With DFT (PBEsol), we obtain for Mg2CdHgSe4 in I-4 a bulk modulus K of 49 GPa.
Calculations on CCdN2 in I-4m2, No. 119 with RPA@r2SCAN yield a formation enthalpy of 0.2 eV/atom.
With DFT (PBEsol), we obtain for MoRu4Y3 in P4/mmm, No. 123 a lowest optical-branch frequency at the BZ center (negative for an imaginary mode) of 57.24 cm⁻¹, an ab-plane electron-phonon resistivity at 300 K of 18.48 uOhm cm, a c-axis resistivity due to electron-phonon scattering at 300 K of 87.38 uOhm cm, a dimensionless electron–phonon coupling λ_el-ph of 0.525 and a mean free path of electrons at 300 K of 9.987 nm.
Calculations on AgPtRu2 in Pmmm, No. 47 with DFT (PBEsol) yield an electronic DOS in a window of about ±0.2 eV centered on the Fermi energy of 1.212 states/eV per atom, a mean Fermi speed of 3.196 10⁵ m/s, a VRH shear modulus G of 108.0 GPa, a VRH-averaged elastic modulus E of 281.4 GPa, a VRH Poisson's ratio of 0.302 and a longitudinal acoustic velocity (polycrystalline average) of 5.137 km s⁻¹.
Calculations on CdGaSc2 in Fm-3m, No. 225 with DFT (PBEsol) yield an electronic DOS in a window of about ±0.2 eV centered on the Fermi energy of 0.802 states/eV per atom and a mean Fermi speed of 2.668 10⁵ m/s.
Calculations on Co2ScZr in Fm-3m, No. 225 with HSE06 hybrid DFT yield a cell volume per atom of 17 Å3/atom.
With rVV10, we obtain for TiTe2 in P63mc (+4.5% biaxial strain in the (0001) plane, other dimensions held) a theoretical band gap E_g of 0.0 eV. As measured, unstrained TiTe2 (P-3m1) has a band gap of 0 eV (metallic, no gap).
Calculations on HfZrCO in P4/mmm (on the lattice of HfZrCN) with DFT (PBEsol) yield an electronic DOS in a window of about ±0.2 eV centered on the Fermi energy of 0.351 states/eV per atom and a mean Fermi speed of 7.610 10⁵ m/s.